PBEsol gives Hg<sub>2</sub>ZnSTe<sub>2</sub> in Imm2 (remark: without LO-TO splitting) a top zone-centre optical mode of 231 cm⁻¹.
In the lab, La2CoTiO6 (P21/c) shows an ordered moment of 2.88 μB (for Co, 1.5 K, neutron powder diffraction). PBE predicts that La<sub>2</sub>CoTiO<sub>6</sub> in P4/mmm has an electronic DOS in a window of about ±0.2 eV centered on the Fermi energy of 0.160 states/eV per atom, a spin polarization ratio near the Fermi energy of 6.80 % and a highest spin moment of any atom of 0.618 μB.
PBE gives ordered PbS<sub>0.75</sub>Se<sub>0.25</sub> in R-3m (under an applied pressure of 6 GPa) a volumetric change of -9.098 %.
PBE+D3(BJ) gives Sb<sub>2</sub>GeO<sub>5</sub> in Imm2 (remark: doubtful: the gap is so narrow that the bands may be inverted) an effective mass of electrons of 0.52 m_0.
In the lab, unstrained WSe2 (P63/mmc) shows a smallest direct gap of 1.69 eV (0 K, reflectance of the A exciton). PBE0@PBE gives 2H-WSe<sub>2</sub> (-2.4% (0001) biaxial strain) a computed lowest direct band-gap energy E<sub>dir</sub> of 2.902 eV.
RPBE gives monoclinic SnRuSr2O6 in C2/m, #12 an electronic DOS in a window of about ±0.2 eV centered on the Fermi energy of 0.508 states/eV per atom, a spin polarization ratio near the Fermi energy of -99.94 % and a highest spin moment of any atom of 1.407 μB.
Experimentally, unstrained CuSe (P63/mmc) has a volume of 19.31 Å³/atom (diffraction). PBE+D3(BJ) gives CuSe in P4/nmm (uniaxial [100] strain of -1.5%) an atomic volume of 18 A^3/atom.
PBE+U gives a 2D form of MoO<sub>3</sub> an electron affinity χ of 6.6 eV.
SevenNet-l3i5 (machine-learned potential) predicts that LuPd4P2 in P42/mnm has a formation energy per atom of -0.8 eV/atom.
r2SCAN+rVV10 gives ordered InP<sub>0.6</sub>Sb<sub>0.4</sub> in Cm (+3.6% (001) biaxial strain) a computed lowest direct band-gap energy E<sub>dir</sub> of 0.151 eV.
In experiments on GaP (zincblende, F-43m), the bulk modulus is 88 GPa. PBEsol gives wurtzite GaP a bulk elastic modulus of 85 GPa.
PBE predicts that Ti<sub>3</sub>B<sub>2</sub>Si in P6<sub>3</sub>/mmc (-1.6% (0001) biaxial strain) has an atomic volume of 13 A^3/atom.
PBEsol gives α-cristobalite SiO<sub>2</sub> (uniaxial [001] strain of +1%) a wavenumber of the lowest-lying optical phonon at the Brillouin zone centre (negative if imaginary) of 29.92 cm⁻¹.
PET-OMAD-S (machine-learned potential) gives GeAs<sub>2</sub>S<sub>2</sub>Te<sub>2</sub> in R3m (remark: doubtful: it includes the strain energy of another functional's geometry) a formation energy per atom of -0.1 eV/atom.
PBEsol gives Li2MgGa in P63/mmc a bulk elastic modulus of 31 GPa.
PBE+D3(BJ) gives Ga2AlSb3 in Imm2 an atomic volume of 29 A^3/atom.